Within PBE, the (111) facet of cubic Ag$_3$Hg in Pm$\bar{3}$m (d$_{slab}$ = 4.7 Å) is found to have a density of states within about 0.2 eV of the Fermi energy of 0.395 states/eV per atom.
The (100) facet of ThCr2Si2-type Pd$_2$BaAs$_2$ (d$_{slab}$ = 4.5 Å) was studied in PBEsol, where its ⟨d$_{NN}$⟩ equals 2.590 Å, its geometric slab thickness excluding atomic radii equals 2.429 Å and its closest atom–atom distance equals 2.474 Å.
Within r²SCAN, the (110) facet of fcc Co (d$_{slab}$ = 6.2 Å) is found to have a magnetic moment of 1.86 Bohr magnetons per atom.
The (11$\bar{2}$0) facet of rhombohedral ordered Cd$_{0.5}$Hg$_{0.5}$S$_{0.5}$Se$_{0.5}$ in R3m (d$_{slab}$ = 4.2 Å) was studied in HSE03, where its calculated minimum direct energy gap equals 2.200 eV.
Within r²SCAN, the (11-20) surface of Cd2SeTe in P3m1 (4.4 Å film) is found to have a ⟨d$_{NN}$⟩ of 2.633 Å, a geometric slab thickness excluding atomic radii of 2.998 Å and a closest atom–atom distance of 2.584 Å.
An atomically thin sheet of monoclinic MoNbS$_4$ in Cm (layer count 1) was studied in PET-MAD-S 1.6 (machine-learned potential) (remark: doubtful: it includes the strain energy of another functional's geometry), where its formation enthalpy equals -1.11 eV/atom.
Within PBE, rhombohedral AlYO$_3$ in R32 is found to have an atomic volume of 11.6 Å³ per atom. As measured, AlYO3 (P63/mmc) has a volume of 12.34 Å³/atom (diffraction).
Within r²SCAN, the (0001) facet of dhcp Al (d$_{slab}$ = 11.8 Å) is found to have a density of states within about 0.2 eV of the Fermi energy of 0.450 states/eV per atom.
Within r²SCAN, Ni on the Cd site in tetragonal CdPt$_6$Li in P4/mmm (site fraction 1/4) is found to have a density of states within about 0.4 eV of the Fermi energy of 0.704 states/eV per atom and a degree of spin polarisation around E$_F$ of -6.36 %.
Within SCAN, the (110) facet of zinc-blende BP (d$_{slab}$ = 9.5 Å) is found to have a valence band maximum below the vacuum level of 5.80 eV.
Within revPBE, the (11$\bar{2}$0) facet of rhombohedral InBP$_2$ in R3m (d$_{slab}$ = 7.4 Å) is found to have a calculated minimum direct energy gap of 0.802 eV.
Within LDA, a neutral interstitial F atom in trigonal HfTe$_2$ in P$\bar{3}$m1 (27 atoms per supercell) is found to have a density of states within about 0.4 eV of the Fermi energy of 0.297 states/eV per atom.
The (001) facet of cubic Fe in Fm$\bar{3}$m (d$_{slab}$ = 9.1 Å) was studied in WC (remark: doubtful), where its magnetic moment equals 1.56 Bohr magnetons per atom.
The (010) facet of monoclinic Si$_3$GeSn$_2$ in Cm (film thickness: 4.1 Å, termination: H) was studied in r²SCAN (remark: doubtful: it includes the strain energy of another functional's geometry), where its surface formation energy with respect to the bulk and H$_2$ molecules equals 0.214 J m-2.
Within MACE-MPA-0+D3(BJ) (machine-learned potential), triclinic TeSe$_3$O$_{12}$ in P$\bar{1}$ is found to have a formation enthalpy of -0.49 eV/atom.
Within rev-vdW-DF2, the (110) facet of orthorhombic Sn$_4$Cu in Ccce (d$_{slab}$ = 11.1 Å) (remark: doubtful: it includes the strain energy of another functional's geometry) is found to have an E$_{surf}$ of 0.60 J m-2.